Calculated properties

crystal, space group, case, theory, V/N [Å3/atom], experiment
monoclinic ScZr5N6, C2/m, -, r2SCAN, 12, -
(Cu0.875Au0.125)2O, Pn-3m, randomly substituted solid solution, r2SCAN, 13, -
LuV0.5Fe0.5O3, Pnma, randomly substituted solid solution, r2SCAN+U, 11, -
CdTeS (S fraction 0.371), F-43m, randomly substituted solid solution, r2SCAN+rVV10, 31, -
Sn0.952W0.048S2, P-3m1, randomly substituted solid solution, r2SCAN+rVV10, 23, -
Bi2O(SO4)2, P-1, -, r2SCAN, 14, volume = 13.49 Å³/atom (diffraction)
Ni2.25Fe0.75P, I-4, random alloy, r2SCAN, 11, -
Ba3In2P4, C2/c, -, r2SCAN+rVV10, 30, -
cubic Fe2VGa, Fm-3m, -, r2SCAN, 12, -
β-GaSe, P63/mmc, -, r2SCAN+rVV10, 25, volume = 24.24 Å³/atom (diffraction)
tetragonal La4310, -, -, r2SCAN, 12, La4Ni3O10 (Cmce): volume = 12.16 Å³/atom (diffraction)
triclinic nickel metavanadate, -, -, r2SCAN+U, 11, volume = 10.88 Å³/atom (diffraction)